First-principles data

According to r2SCAN+D3(BJ)-ATM, N<sub>5</sub>Nb<sub>3</sub>Ru<sub>2</sub> [R-3m] has a density of states within about 0.2 eV of the Fermi level of 0.291 states/eV per atom. At the DFT-r2SCAN level, Ca<sub>2</sub>Fe<sub>3</sub>O<sub>5</sub> [C2/m] shows a net moment of 0.00 μB per atom. At the DFT-PBE level, AlIn<sub>4</sub>N<sub>5</sub> [R3m] shows a volume of 15.0 Å³ per atom. At the DFT-PBEsol level, double perovskite Ba<sub>2</sub>NbO<sub>6</sub>Sc [Fm-3m] (+1.6% (001) biaxial strain, out-of-plane dimension fixed) shows a calculated smallest direct gap of 2.655 eV. At the DFT-r2SCAN level, KNi2F5 [Imma] shows a largest spin moment on one atom of 1.780 μB. According to SevenNet-l3i5 (machine-learned potential), Ca<sub>2</sub>O<sub>6</sub>SnTi [P4/mmm] (remark: without LO-TO splitting) has a top optical phonon of 788 cm⁻¹. According to LAK, GeBr4 [P-43m] (+3% biaxial strain in the (001) plane) (remark: doubtful) has a hole mass (harmonic mean over directions) of 2.432 m_e. According to DFT-r2SCAN, Bi<sub>2</sub>I<sub>2</sub>P<sub>2</sub>Sn [R3m] (remark: doubtful: it includes the strain energy of another functional's geometry) has an energy of formation of 0.03 eV per atom. According to DFT-PBEsol, brookite TiO2 [Pbca] (+1.2% biaxial strain in the (001) plane) has a volume of 10.8 Å³ per atom. Experimentally, unstrained TiO2 (Pbca) has a volume of 10.72 Å³/atom (diffraction). At the DFT-PBEsol level, Co<sub>5</sub>Fe<sub>7</sub>Ni<sub>2</sub> [P2/m] ((001) in-plane biaxial strain of -1%) shows a net moment of 2.05 μB per atom. At the DFT-PBE level, CrMoO<sub>8</sub>Pb<sub>2</sub> [I-4m2] (remark: doubtful) shows an energy of formation of -1.78 eV per atom. At the DFT-PBE level, Ag<sub>3</sub>Al<sub>4</sub>Cu<sub>3</sub>La<sub>2</sub> [Amm2] shows a density of states within about 0.4 eV of the Fermi level of 0.456 states/eV per atom. At the DFT-HSE06 level, clausthalite (PbSe) shows a calculated smallest direct gap of 0.810 eV. In experiments on PbSe (Fm-3m), the smallest direct gap is 0.29 eV (rocksalt, 300 K, direct). According to DFT-HSE06, a two-dimensional (2D) nanosheet of BrCrS has a calculated band gap of 1.75 eV. According to DFT (LDA), HgMoTa<sub>2</sub> [Fm-3m] (external pressure of 8 GPa) (remark: without LO-TO splitting) has a top optical phonon of 201 cm⁻¹. At the DFT-PBEsol level, Al<sub>4</sub>GaP<sub>2</sub>Sb<sub>3</sub> [R3m] ((10-10) in-plane biaxial strain of -1.5%) shows a volume of 24.9 Å³ per atom.